First-principles data

Pt3Ni5 (C2/m), Pd substituting for Pt (site 2 of 2), 1 in 9 by GGA-PBEsol => a-axis lattice constant 11.04 angstrom, b-axis length 2.638 angstrom, unit cell dimension c 8.673 angstrom, average bond length at the dopant site (12 nearest neighbors) 2.648 angstrom, change in cell volume per atom -0.225 %
Ti₂CuAl (P3m1) by r²SCAN => a-axis lattice constant 2.842 angstrom, unit cell dimension c 17.64 angstrom
Al₂NP (P1) by HSE => a-axis lattice constant 3.455 angstrom, b-axis length 5.957 angstrom, unit cell dimension c 6.047 angstrom, mass per unit volume 2.809 g/cm³, ⟨d_NN⟩ 2.016 angstrom, average nearest-neighbor distance for aluminum atoms 1.934 angstrom
Ti₂TaNbCo₁₂ (P4/mmm), Mn atom occupying a Ti lattice site (Mn_{Ti}), 1 of 4 replaced by GGA-PBEsol => a-axis lattice constant 7.099 angstrom, unit cell dimension c 3.538 angstrom, average bond length at the dopant site (12 nearest neighbors) 2.430 angstrom, change in cell volume per atom -1.040 %
Re4Al11 (P-1), Ge substituting for Al (site 2 of 6), 4.55% Ge by r²SCAN => a-axis lattice constant 5.106 angstrom, b-axis length 5.185 angstrom, unit cell dimension c 8.942 angstrom, average bond length at the dopant site (11 nearest neighbors) 2.796 angstrom, change in cell volume per atom -0.080 %
SnSe (I4/m) by HSE => a-axis lattice constant 11.88 angstrom, unit cell dimension c 3.928 angstrom, mass per unit volume 4.735 g/cm³, ⟨d_NN⟩ 2.705 angstrom, shortest interatomic distance 2.705 angstrom; vs observed: SnSe (orthorhombic distorted rock salt, Pnma): density 6.18 g/cm³ (300 K)
InGa5Al2As8 (R3m) by r²SCAN => a-axis lattice constant 4.046 angstrom, unit cell dimension c 79.47 angstrom
WMo2Pt (Amm2), Ta substituting for Mo (site 2 of 3), 1 in 16 by r²SCAN => a-axis lattice constant 3.999 angstrom, b-axis length 7.875 angstrom, unit cell dimension c 7.916 angstrom, average bond length at the dopant site (12 nearest neighbors) 2.837 angstrom, change in cell volume per atom 0.473 %
TiNbMo₅ (Fmm2), Cr atom occupying a Mo lattice site (Cr_{Mo}) (site 4 of 5), with 5% chromium by r²SCAN => a-axis lattice constant 3.158 angstrom, b-axis length 4.502 angstrom, unit cell dimension c 31.35 angstrom, average bond length at the dopant site (8 nearest neighbors) 2.704 angstrom, change in cell volume per atom -0.866 %
chalcopyrite MgGeAs₂, Ta atom occupying a Ge lattice site (Ta_{Ge}), 1 of 8 replaced by r²SCAN => a-axis lattice constant 5.955 angstrom, unit cell dimension c 11.23 angstrom, average bond length at the dopant site (4 nearest neighbors) 2.481 angstrom, change in cell volume per atom 0.903 %
TaMo₇N₈ (Cm) by r²SCAN => a-axis lattice constant 10.06 angstrom, b-axis length 5.751 angstrom, unit cell dimension c 5.629 angstrom
chalcopyrite AgInTe₂, Pt atom occupying an Ag lattice site (Pt_{Ag}), 1 of 8 replaced by r²SCAN => a-axis lattice constant 6.452 angstrom, unit cell dimension c 12.96 angstrom, average bond length at the dopant site (4 nearest neighbors) 2.629 angstrom, change in cell volume per atom -1.164 %
In₂Ga₂AlAs₅ (I-4m2) by r²SCAN => a-axis lattice constant 4.127 angstrom, unit cell dimension c 29.30 angstrom
β-MgMoO₄ (C2/m), P atom occupying a Mg lattice site (P_{Mg}) (site 1 of 2), with 12.5% phosphorus by HSE => a-axis lattice constant 10.21 angstrom, b-axis length 9.488 angstrom, unit cell dimension c 7.033 angstrom, average bond length at the dopant site (6 nearest neighbors) 2.274 angstrom, change in cell volume per atom 1.351 %
MgCd₅Te₆ (P2), Bi atom occupying a Cd lattice site (Bi_{Cd}) (site 3 of 3), 1 of 10 replaced by r²SCAN => a-axis lattice constant 6.666 angstrom, b-axis length 6.658 angstrom, unit cell dimension c 10.30 angstrom, average bond length at the dopant site (4 nearest neighbors) 3.079 angstrom, change in cell volume per atom 2.778 %
TaMo₃Se₇Te (P3m1), P atom occupying a Te lattice site (P_{Te}), 1 of 4 replaced by r2SCAN+D3(BJ) => a-axis lattice constant 3.361 angstrom, unit cell dimension c 26.04 angstrom, average bond length at the dopant site (3 nearest neighbors) 2.402 angstrom, change in cell volume per atom -0.798 %
Sr₂SnSe₄ (Ama2), Bi atom occupying a Se lattice site (Bi_{Se}) (4-fold site), 1 of 16 replaced by r²SCAN => a-axis lattice constant 10.44 angstrom, b-axis length 10.91 angstrom, unit cell dimension c 7.728 angstrom, avg. dopant–NN distance 2.904 angstrom, change in cell volume per atom 1.653 %
MgYPd₄Sn₂ (C2/m) by r²SCAN => a-axis lattice constant 8.045 angstrom, b-axis length 4.636 angstrom, unit cell dimension c 8.235 angstrom, mass per unit volume 8.879 g/cm³, ⟨d_NN⟩ 2.761 angstrom, mean interatomic distance between tin and its 14 nearest neighbouring atoms 3.059 angstrom
3R β-CuCNS (R3m), Ge substituting for Cu, 1 in 16 by r²SCAN => a-axis lattice constant 3.823 angstrom, unit cell dimension c 16.51 angstrom, avg. dopant–NN distance 1.903 angstrom, change in cell volume per atom 2.698 %
UPd₂Si₂ (Fmmm), Co atom occupying a Pd lattice site (Co_{Pd}), 1 of 12 replaced by GGA-PBEsol => a-axis lattice constant 5.626 angstrom, b-axis length 5.637 angstrom, unit cell dimension c 10.21 angstrom, average bond length at the dopant site (4 nearest neighbors) 2.342 angstrom, change in cell volume per atom -1.202 %
CN (Pnnm) by HSE => a-axis lattice constant 3.912 angstrom, b-axis length 5.263 angstrom, unit cell dimension c 2.357 angstrom; vs observed: a = 3.935 Å (single crystal, synchrotron single-crystal XRD, on the paper's own axes)
TbGa₆ (P4/nbm) by GGA-PBEsol => a-axis lattice constant 5.847 angstrom, unit cell dimension c 7.549 angstrom; vs observed: a = 5.924, c = 7.546 Å (Ga6Pu type)
CaRuC (P4/nmm) by r²SCAN => a-axis lattice constant 3.759 angstrom, unit cell dimension c 8.089 angstrom, mass per unit volume 4.450 g/cm³, ⟨d_NN⟩ 2.391 angstrom, mean interatomic distance between carbon and its 4 nearest neighbouring atoms 2.066 angstrom
PtBr₂I₂ (P-1), Ga atom occupying a Pt lattice site (Ga_{Pt}), 1 of 6 replaced by rVV10 => a-axis lattice constant 6.844 angstrom, b-axis length 7.130 angstrom, unit cell dimension c 7.161 angstrom, average bond length at the dopant site (6 nearest neighbors) 2.935 angstrom, change in cell volume per atom 1.067 %